{"compound": "BeGeAs2", "space_group": "R3m", "method": "PET-MAD-S 1.6 (machine-learned potential)", "bulk modulus B0 [GPa]": 68}
{"compound": "HfZr2Ti2N5", "space_group": "R3m", "system": "biaxial ε∥ = +1.5%, (0001) plane", "method": "PBEsol", "remark": "doubtful", "E(ε) − E(0) [meV atom⁻¹]": 7.160}
{"compound": "SrCaPt3O8", "space_group": "R3m", "system": "-1.6% uniaxial strain along [11-20]", "method": "PBE", "average lateral strain [%]": 0.561}
{"compound": "Cr2O3", "space_group": "R-3c", "system": "-3% biaxial strain in the (0001) plane", "observed": "unstrained Cr2O3 (R-3c): volume = 9.66 Å³/atom (diffraction)", "method": "PBEsol", "V/N [Å3/atom]": 9}
{"compound": "Zn2SiO4 (zinc silicate)", "space_group": "I-42m", "method": "PBE+U", "conduction-band effective mass [m₀]": 0.36}
{"compound": "Lu2CoO4", "space_group": "Pnma", "method": "PBE+U", "total magnetic moment per atom [Bohr magnetons per atom]": 0.0}
{"compound": "TiNbAlC", "space_group": "P-6m2", "method": "PET-MAD-S 1.6 (machine-learned potential)", "V/N [Å3/atom]": 14}
{"compound": "Cu2FeH6", "space_group": "Fm-3m", "method": "MACE-MPA-0 (machine-learned potential)", "remark": "without LO-TO splitting", "highest Γ-point phonon frequency [cm^-1]": 1797}
{"compound": "Cr2Se2Te", "space_group": "R3m", "method": "vdW-DF2", "total magnetic moment per atom [Bohr magnetons per atom]": 1.2}
{"compound": "PtCoO2", "space_group": "R-3m", "method": "SevenNet-0 (machine-learned potential)", "V/N [Å3/atom]": 11}
{"compound": "Ta3Ru8Al", "space_group": "R3m", "method": "SevenNet-0 (machine-learned potential)", "formation energy per atom [eV atom⁻¹]": -0.1}
{"compound": "PdSe", "space_group": "P42/m", "observed": "PdSe (P42/mbc): volume = 19.50 Å³/atom (153 K, diffraction)", "method": "SevenNet-l3i5 (machine-learned potential)", "V/N [Å3/atom]": 21}
{"compound": "GaAl3AsSb3", "space_group": "Cm", "method": "PBEsol", "hole conductivity effective mass (directional harmonic mean) [m₀]": 0.127}
{"compound": "Mg2CdZn3O6", "space_group": "P3m1", "system": "biaxial ε∥ = +3%, (0001) plane", "method": "HSE06@PBE", "computed bandgap energy [eV]": 2.0}
{"compound": "CoTi", "space_group": "R-3m", "method": "r2SCAN+rVV10", "remark": "doubtful: it includes the strain energy of another functional's geometry", "energy relative to the CsCl-type phase [meV atom⁻¹]": 463.5}
{"compound": "In2SeS", "space_group": "P-3m1", "method": "PBE+D3(BJ)", "V/N [Å3/atom]": 28}
{"compound": "NaOsCa2O6", "space_group": "Fm-3m", "method": "MACE-MPA-0 (machine-learned potential)", "formation energy per atom [eV atom⁻¹]": -2.0}
{"compound": "Y2O3 (yttrium oxide)", "space_group": "P-421c", "system": "biaxial ε∥ = +1.6%, (110) plane", "method": "r2SCAN", "remark": "doubtful", "hole conductivity effective mass (directional harmonic mean) [m₀]": 3.247}
{"compound": "CdIn", "space_group": "P-6m2", "method": "rev-vdW-DF2", "electronic DOS g(EF) [states/eV per atom]": 0.471, "mean Fermi velocity ⟨vF⟩ [10⁵ m/s]": 12.43, "ΔE relative to Cmmm [meV atom⁻¹]": 15.73}
{"compound": "Hf4Ni3Sb2As6", "space_group": "P-4m2", "method": "PBE", "V/N [Å3/atom]": 18}
{"compound": "TiRuNi2Si8", "space_group": "Cmmm", "method": "r2SCAN", "density of states within about 0.4 eV of the Fermi energy [states/eV per atom]": 0.284}
{"compound": "6H-SiC", "space_group": "P63mc", "observed": "band gap = 3.02 eV (6-layer polytype, optical)", "method": "r2SCAN", "computed bandgap energy [eV]": 2.4}
{"compound": "K2TaBiO6", "space_group": "P4/mmm", "method": "PBE", "remark": "without LO-TO splitting", "highest Γ-point phonon frequency [cm^-1]": 654}
{"compound": "NbPtSe4", "space_group": "P2/m", "system": "at 8 gigapascals", "method": "optB88-vdW", "V/N [Å3/atom]": 20}
{"compound": "AgTaO3 (silver tantalate)", "space_group": "R-3c", "observed": "AgTaO3 (R3c): volume = 12.10 Å³/atom (diffraction)", "method": "LDA", "V/N [Å3/atom]": 12}
{"compound": "CuCdSn2O4", "space_group": "Amm2", "method": "MACE-MPA-0 (machine-learned potential)", "remark": "doubtful: it relaxed to a cell whose proportions differ from the given one's by over 8%; without LO-TO splitting", "highest Γ-point phonon frequency [cm^-1]": 453}
{"compound": "Na4SSe", "space_group": "P4/mmm", "system": "+2% (001) biaxial strain, out-of-plane dimension fixed", "method": "PET-MAD-S 1.6 (machine-learned potential)", "remark": "without LO-TO splitting", "highest Γ-point phonon frequency [cm^-1]": 233}
{"compound": "HfZrO4 (HZO)", "space_group": "I41/a", "method": "PBE", "V/N [Å3/atom]": 11}
{"compound": "TaSSe", "space_group": "P3m1", "method": "LDA", "remark": "doubtful", "density of states within about 0.4 eV of the Fermi energy [states/eV per atom]": 0.638}
{"compound": "TiTaNbSi3", "space_group": "I4mm", "method": "SevenNet-l3i5 (machine-learned potential)", "elastic constant C11 [GPa]": 214.8, "elastic constant C12 [GPa]": 212.1, "elastic constant C13 [GPa]": 22.66, "elastic constant C33 [GPa]": 404.3, "elastic constant C44 [GPa]": -0.45}
{"compound": "CuAu-ordered Ga2AsP", "space_group": "P-4m2", "observed": "GaP0.5As0.5 (alloy, F-43m): smallest direct gap = 2.04 eV (polycrystal, 1e+17 carriers per cm³, 300 K, electroreflectance)", "method": "PBE0", "computed lowest direct band-gap energy E_dir [eV]": 2.388}
{"compound": "LiTl2Bi3Se6", "space_group": "C2/m", "system": "+0.75% biaxial strain in the (010) plane", "method": "HSE06@PBE", "computed lowest direct band-gap energy E_dir [eV]": 1.117}